| Compound | Space group | Case | Theory | Result | expt. |
|---|---|---|---|---|---|
| AlB2-type ScB₂ | P6/mmm | - | MS0 | volume 10.1 Å³/atom | volume 10.08 Å³/atom (diffraction) |
| BaAlGaB2O7 | R3 | +2.4% uniaxial strain along [11-20], other dimensions held | DD-RSH-CAM | computed band gap 8.81 eV | - |